Computed values

We ran PBE+rVV10L on ordered In0.25Ga0.75Se in P3m1 and found that its conduction-band effective mass is 0.08 m₀. When TaAl3 (tantalum trialuminide) in Cmmm is calculated with r2SCAN meta-GGA, the mean density of states in a window of roughly ±0.2 eV centred on EF is 0.448 states/eV per atom and the average vF is 5.860 10⁵ m/s. We ran PBE0@PBE on an isolated sheet of As2Se3 (diarsenic triselenide) (εyy = +2.4%, other strain components zero, y in-plane and ⊥ shortest lattice vector) and found that its theoretical min. direct gap is 1.941 eV. We ran PET-OMat-S+D3(BJ) (machine-learned potential) on Sr2CP2Cl2 in C2/m (-3% (001) biaxial strain) (remark: without LO-TO splitting) and found that its maximum zone-center phonon frequency (no LO-TO splitting) is 1315 cm⁻¹. We ran PBE+D3(BJ) on Ti2ReMoS8 in P3m1 (+6.75% shear, axes [11-20] and [1-100]) and found that its theoretical band gap is 0.0 eV. We ran DFT (PBEsol) on Fe2RhCo in Cmmm and found that its heat of formation is 0.0 eV atom⁻¹. We ran DFT-LDA on W2Nb2SSe7 in P3m1 (remark: doubtful) and found that its mean density of states in a window of roughly ±0.4 eV centred on EF is 0.386 states/eV per atom. When Sc7AlN8 in P2/m is calculated with PET-OMat-S (machine-learned potential), the heat of formation is -1.8 eV atom⁻¹. We ran DFT-LDA on CuCdZn4O6 in R3 and found that its magnetization M is 0.1 μB/atom. When Co (cobalt metal) in Fm-3m is calculated with RPBE, the volume per atom is 11 Å³ per atom. Experimentally, Co (Fm-3m) has a volume of 11.13 Å³/atom (291 K, diffraction). We ran DFT (PBE) on TiVCSn in P3m1 (at 12 GPa) and found that its volume per atom is 16 Å³ per atom. When δ′-dititanium nitride in I4_1/amd (+1.5% (001) biaxial strain) is calculated with DFT (PBEsol), the volume per atom is 13 Å³ per atom. Experiment gives unstrained Ti2N (I41/amd) a volume of 12.58 Å³/atom (diffraction).